{"compound": "φ-AgIn2", "space_group": "I4/mcm", "method": "SevenNet-l3i5 (machine-learned potential)", "remark": "without LO-TO splitting", "top zone-centre optical mode [cm⁻¹]": 120}
{"compound": "monoclinic SiBr2Cl", "space_group": "C2/m", "system": "at a pressure of 2 GPa", "method": "rVV10", "remark": "without LO-TO splitting", "top zone-centre optical mode [cm⁻¹]": 571}
{"compound": "tetragonal MoS2", "space_group": "P42/mnm", "method": "LDA", "remark": "without LO-TO splitting", "top zone-centre optical mode [cm⁻¹]": 495, "experimental value": "MoS2 (P63/mmc): highest zone-centre phonon = 470 cm⁻¹ (300 K, infrared reflectivity)"}
{"compound": "tetragonal MgHfZrPd", "space_group": "P4mm", "method": "PBEsol", "remark": "without LO-TO splitting", "top zone-centre optical mode [cm⁻¹]": 264}
{"compound": "VCo", "space_group": "Pm-3m", "method": "HSE06", "remark": "without LO-TO splitting", "top zone-centre optical mode [cm⁻¹]": 263}
{"compound": "tetragonal BaSb2O6", "space_group": "P4/mmm", "system": "+2% biaxial strain parallel to (001), zero out-of-plane strain", "method": "r2SCAN", "remark": "without LO-TO splitting", "top zone-centre optical mode [cm⁻¹]": 870}
{"compound": "L10 VPt", "system": "-2% biaxial strain parallel to (001)", "method": "HSE12s+SOC", "remark": "without LO-TO splitting", "top zone-centre optical mode [cm⁻¹]": 254}
{"compound": "rhombohedral Cd3ZnS2Te2", "space_group": "R3m", "method": "PET-OMAD-S (machine-learned potential)", "remark": "without LO-TO splitting", "top zone-centre optical mode [cm⁻¹]": 305}
{"compound": "trigonal CaMgPd2Ge2", "space_group": "P-3m1", "method": "GAM", "remark": "without LO-TO splitting", "top zone-centre optical mode [cm⁻¹]": 274}
{"compound": "cubic Ba3GeO5", "space_group": "P-43m", "method": "r²SCAN+D3(BJ)-ATM", "remark": "without LO-TO splitting", "top zone-centre optical mode [cm⁻¹]": 750}
{"compound": "CuZnHgBSe4", "space_group": "I-4", "method": "MACE-MPA-0 (machine-learned potential)", "remark": "without LO-TO splitting", "top zone-centre optical mode [cm⁻¹]": 492}
{"compound": "cubic Ba4Te3Se", "space_group": "Pm-3m", "system": "at the lattice parameters of Ba4PoTe3", "method": "PBEsol", "remark": "without LO-TO splitting", "top zone-centre optical mode [cm⁻¹]": 99}
{"compound": "trigonal K3Ta2SbO9", "space_group": "P-3m1", "method": "MACE-MPA-0 (machine-learned potential)", "remark": "without LO-TO splitting", "top zone-centre optical mode [cm⁻¹]": 850}
{"compound": "hexagonal CsAlSi", "space_group": "P63/mmc", "method": "PBEsol", "remark": "without LO-TO splitting", "top zone-centre optical mode [cm⁻¹]": 435}
{"compound": "monoclinic YSc2GaN4", "space_group": "Pm", "system": "at the lattice parameters of YIn2GaN4", "method": "SevenNet-0 (machine-learned potential)", "remark": "without LO-TO splitting", "top zone-centre optical mode [cm⁻¹]": 582}
{"compound": "tetragonal TiPtAl5", "space_group": "P4/mmm", "method": "SevenNet-0 (machine-learned potential)", "remark": "without LO-TO splitting", "top zone-centre optical mode [cm⁻¹]": 290}